When trigonal Zr$_{2}$Rb$_{2}$KCsF$_{12}$ (P3m1) is calculated with r²SCAN, the average volume per atom is 17.5 Å³ per atom.
When tetragonal LaCa (P4/mmm) is calculated with PET-OMat-S (machine-learned potential), the average volume per atom is 39.6 Å³ per atom.
We ran r²SCAN on monoclinic Zn$_{4}$Cd$_{2}$S$_{3}$TeSe$_{2}$ (Cm) and found that its average volume per atom is 23.9 Å³ per atom.
When monoclinic MoRe$_{3}$Sb$_{2}$S$_{4}$ (Pm) is calculated with MACE-MPA-0 (machine-learned potential), the average volume per atom is 18.8 Å³ per atom.
We ran r²SCAN on rhombohedral ordered Na$_{0.5}$Li$_{0.5}$Cl (R-3m) and found that its average volume per atom is 19.3 Å³ per atom.
We ran GFN1-xTB (tight binding) on cubic ordered PbTe$_{0.25}$Se$_{0.75}$ (Pm-3m) and found that its average volume per atom is 27.2 Å³ per atom.
When tetragonal IrO$_{2}$ (P4$_{2}$/mnm) is calculated with PET-OMat-S (machine-learned potential), the average volume per atom is 11.0 Å³ per atom. Experimentally, IrO2 (P42/mnm) has a volume of 10.68 Å³/atom (diffraction).
When monoclinic SbGaSe$_{2}$Te (Pm) is calculated with PBE+D3(BJ), the average volume per atom is 25.2 Å³ per atom.
We ran SevenNet-l3i5+D3(BJ) (machine-learned potential) on Cu2O (Pn-3m) and found that its average volume per atom is 12.6 Å³ per atom. As measured, Cu2O (Pn-3m) has a volume of 12.97 Å³/atom (diffraction).
When 2H-VS$_{2}$ (P6$_{3}$/mmc) is calculated with PBE+D3(BJ), the average volume per atom is 16.5 Å³ per atom.
We ran PET-OMAD-S (machine-learned potential) on trigonal Al$_{2}$O$_{3}$ (P3$_{1}$21) and found that its average volume per atom is 12.3 Å³ per atom. In the lab, Al2O3 (R-3c) shows a volume of 8.47 Å³/atom (300 K, diffraction).
When monoclinic Al$_{3}$SbAs$_{2}$ (Cm) is calculated with PET-MAD-S 1.6 (machine-learned potential), the average volume per atom is 25.0 Å³ per atom.